First-principles data

formula & symmetry & case & method & volume [Å³/atom] & lab value \\
\hline
Li4Cl3Br & Cmmm & -1% uniaxial strain along [100] & PBE & 17.9 & - \\
Ga2PAs & F-43m, No. 216 & - & PBEsol & 21.3 & - \\
Sr2CrGeO6 & Fm-3m, No. 225 & - & SevenNet-0 (machine-learned potential) & 11.6 & - \\
Nb5Sn3 & I4/mcm, No. 140 & - & PBE & 19.7 & - \\
MnIrSi & Pnma, No. 62 & - & PBEsol & 13.5 & - \\
Te (tellurium) & Pm-3m, No. 221 & - & PBEsol & 31.3 & Te (P3121): volume 33.99 Å³/atom (diffraction) \\
Fe4AlGaO8 & F-43m & - & PBEsol & 10.2 & - \\
TaVC & P3m1, No. 156 & - & LDA & 12.0 & - \\
Mg2Cd2Se3Te & Cm, No. 8 & - & PBE & 30.0 & - \\
La4CdOS6 & P63mc & - & PBE & 22.8 & - \\
Heusler TiCo2Sn & Fm-3m, No. 225 & - & optB88-vdW & 14.1 & volume 13.96 Å³/atom (diffraction) \\
Ba2PbSnO6 & I4/m, No. 87 & at 6 GPa & PBE & 14.7 & - \\
Fe2CoPdB4 & Pm, No. 6 & - & PET-OMat-S (machine-learned potential) & 8.6 & - \\
chalcopyrite copper gallium diselenide & - & - & PET-OMat-S (machine-learned potential) & 22.6 & volume 21.76 Å³/atom (293 K, diffraction) \\
WCrGe2Si2 & Amm2, No. 38 & -1% biaxial strain in the (100) plane & LDA & 13.0 & - \\
WTi3Si4 & Pmm2, No. 25 & - & PET-OMat-S (machine-learned potential) & 14.9 & - \\